Computed values

We ran HSE06 on LiAlSi (space group F-43m, No. 216) (biaxial ε_∥ = -2%, (110) plane) and found that its calculated energy gap is 0.28 eV.
When ScAlN2 (space group P4/mmm, No. 123) (-0.5% uniaxial deformation along [110]) is calculated with PBEsol on HSE06 bands + spin-orbit coupling, the direction-averaged hole drift mobility at 300 K is 288.8 cm²/(V s), the μ_p (∥ stress, 300 K) is 415.4 cm²/(V s) and the mean transverse hole mobility μ_h (⊥ loading axis, T = 300 K) is 225.4 cm²/(V s).
When RbN2 (space group I4/mmm, No. 139) is calculated with r2SCAN, the ab-plane ρ × λ is 23.04 10⁻¹⁶ Ω m² and the ρλ along the c-axis is 10.74 10⁻¹⁶ Ω m².
When rock-salt zirconium(IV) carbide is calculated with r2SCAN, the cell volume per atom is 13.1 Å^3/atom. Experiment gives it a volume of 12.98 Å³/atom (298 K, diffraction).
When hcp elemental magnesium (space group P63/mmc, No. 194) is calculated with r2SCAN (remark: doubtful), the Fermi velocity averaged over the Fermi surface is 10.46 10⁵ m/s.
We ran PET-OMAD-S (machine-learned potential) on RbLaS2 (space group R-3m, No. 166) and found that its polycrystalline shear modulus in the Voigt-Reuss-Hill approximation is 18.10 GPa, its Young's modulus (Voigt–Reuss–Hill average) is 45.83 GPa, its elastic modulus C11 is 63.10 GPa, its elastic modulus C12 is 25.54 GPa, its elastic modulus C13 is 15.81 GPa and its elastic modulus C33 is 55.52 GPa.
We ran PBEsol on fcc gold (4 GPa) and found that its density of states within about 0.2 eV of the Fermi energy is 0.280 states/eV per atom, its Fermi velocity averaged over the Fermi surface is 13.45 10⁵ m/s, its direction-averaged Drude plasma frequency is 9.036 eV and its direction-averaged resistivity scaling figure of merit (ρ_0λ) is 8.234 10⁻¹⁶ Ω m². Experimentally, Au (Fm-3m) at ambient pressure has a plasma energy of 9 eV.
We ran r2SCAN on WMoCAl (space group P3m1) (on the lattice of WMoCSi) and found that its ab-plane ρ × λ is 10.05 10⁻¹⁶ Ω m² and its ρλ along the c-axis is 20.12 10⁻¹⁶ Ω m².
We ran PBE on B1 lithium bromide (5 GPa) and found that its polycrystalline shear modulus in the Voigt-Reuss-Hill approximation is 26.51 GPa, its Young's modulus (Voigt–Reuss–Hill average) is 66.76 GPa, its elastic modulus C11 is 84.69 GPa, its elastic modulus C12 is 26.89 GPa and its elastic modulus C44 is 25.03 GPa. Experiment gives LiBr (Fm-3m) at ambient pressure a C12 of 18.7 GPa (300 K). Experiment gives LiBr (NaCl structure, Fm-3m) at ambient pressure a Young's modulus of 37.67 GPa (polycrystal, 298 K, Voigt-Reuss-Hill average of single-crystal constants, from single-crystal elastic constants). Experiment gives LiBr (rock salt, Fm-3m) at ambient pressure a shear modulus of 14.7 GPa (300 K, Hill average of single-crystal elastic constants, ultrasonic pulse) and a C44 of 19.1 GPa (single crystal). Experiment gives LiBr (rocksalt, Fm-3m) at ambient pressure a C11 of 39.4 GPa.
We ran PBEsol on body-centered cubic elemental tantalum and found that its bulk modulus B_0 is 211 GPa. Measurements on it find a bulk modulus of 196.3 GPa.
When cubic aluminum monophosphide ([001]–[110] shear strain: +2.25%) is calculated with HSE06, the calculated lowest direct bandgap is 4.040 eV. Experimentally, unstrained AlP (zincblende, F-43m) has a smallest direct gap of 3.62 eV (300 K, excitonic gap, photoluminescence).
We ran PET-OMat-S (machine-learned potential) on Hf2TiCN2 (space group P3m1, No. 156) and found that its bulk modulus B_0 is 239 GPa.
When WMoCSi (space group P3m1, No. 156) is calculated with r2SCAN, the cell volume per atom is 12.5 Å^3/atom.
When Al2NP (space group R3m, No. 160) ((0001) plane strained biaxially by -2.4%, remaining dimensions unchanged) is calculated with PBE+D3(BJ), the ⟨d_NN⟩ is 2.001 angstrom, the distance from phosphorus to the closest atom in its first coordination shell is 2.222 angstrom and the longest P–X distance (X = first-shell neighbor) is 2.311 angstrom.
When sphalerite (zinc monosulfide) (+0.5% uniaxial deformation along [111]) is calculated with AM05, the cell volume per atom is 19.3 Å^3/atom. When unstrained ZnS (F-43m) is measured, the volume is 20.51 Å³/atom (diffraction).
When wurtzite InP (space group P63mc) is calculated with AM05, the calculated energy gap is 0.67 eV. Measurements on InP (P63mc) find a band gap of 1.42 eV (nanostructure, 300 K, photoluminescence).
We ran r2SCAN on diplatinum silicide (space group I4/mmm, No. 139) (biaxial ε_∥ = +1%, (001) plane) and found that its density of states within about 0.2 eV of the Fermi energy is 0.271 states/eV per atom, its Fermi velocity averaged over the Fermi surface is 9.804 10⁵ m/s, its direction-averaged Drude plasma frequency is 7.218 eV, its bare in-plane plasma frequency ω_p,ab is 6.116 eV, its intraband plasma energy for polarisation parallel to the c axis is 9.026 eV and its direction-averaged resistivity scaling figure of merit (ρ_0λ) is 10.84 10⁻¹⁶ Ω m².
We ran PBEsol on FeSi-type PtAl (2.5 GPa) (remark: without LO-TO splitting) and found that its top zone-centre optical mode is 354 cm-1.
When CsCl-type TiRu is calculated with PBE, the ΔH_f is -0.76 eV atom⁻¹. Experiment gives TiRu (Pm-3m) a formation enthalpy of -154 kJ/mol (by calorimetry).
When Li2MgIn (space group Fm-3m, No. 225) is calculated with LDA, the cell volume per atom is 17.4 Å^3/atom.
We ran LDA on CaCu2Si2 (space group I4/mmm, No. 139) (at the lattice parameters of SrCu2Si2) and found that its density of states within about 0.2 eV of the Fermi energy is 0.307 states/eV per atom.
When ZrTi2N3 (space group P-3m1, No. 164) is calculated with PBEsol, the bulk resistivity at room temperature is 16.3 uOhm cm.
We ran r2SCAN on nickel monoarsenide (space group P63/mmc, No. 194) (at the lattice parameters of NiSb) and found that its net magnetization is 0.04 μB per atom.
We ran PBEsol on AgPN2 (space group I-42d, No. 122) and found that its ΔH_f is -0.17 eV atom⁻¹.